Calculated properties

Crystal, Symmetry, Method, Volume [Å³/atom], measured
TiAl, Pmmm, MACE-MPA-0 (machine-learned potential), 16.6, -
beta-NiMn, -, MEAM (force field), 11.7, volume 13.23 Å³/atom (diffraction)
SnSiO4, C2, GGA-PBE, 19.5, -
ZnCdSeS, Pm, Stillinger-Weber (force field), 23.7, -
hexagonal BaTaS₃, #194, PET-OMat-S (machine-learned potential), 24.3, volume 23.31 Å³/atom (diffraction)
monoclinic ordered Hf₀.₂₅Zr₀.₇₅SnS₄, #10, r²SCAN, 23.8, -
CaBe2AsP, C2/m, GGA-PBE, 16.9, -
CaMg3Te8, R-3, r²SCAN, 31.1, -
rhombohedral LuInAl₂O₆, #146, GGA-PBEsol, 10.1, -
monoclinic ordered PdTe₀.₅Se₁.₅, #4, rev-vdW-DF2, 21.3, -
orthorhombic B₂PN, #26, GFN1-xTB (tight binding), 8.8, -
hexagonal ordered Ba₁.₅Sr₀.₅H₃NSe₆, #174, GGA-PBE, 24.4, -
monoclinic HfZrTaSe₆, #8, PBE+D3(BJ), 22.9, -
Y2InCu3O6, C2/m, SevenNet-0+D3(BJ) (machine-learned potential), 14.9, -
HfTa2Nb2C5, Imm2, GGA-PBE, 11.5, -
monoclinic ordered TiTa₀.₅Nb₀.₅O₄, #6, GGA-PBEsol, 11.1, -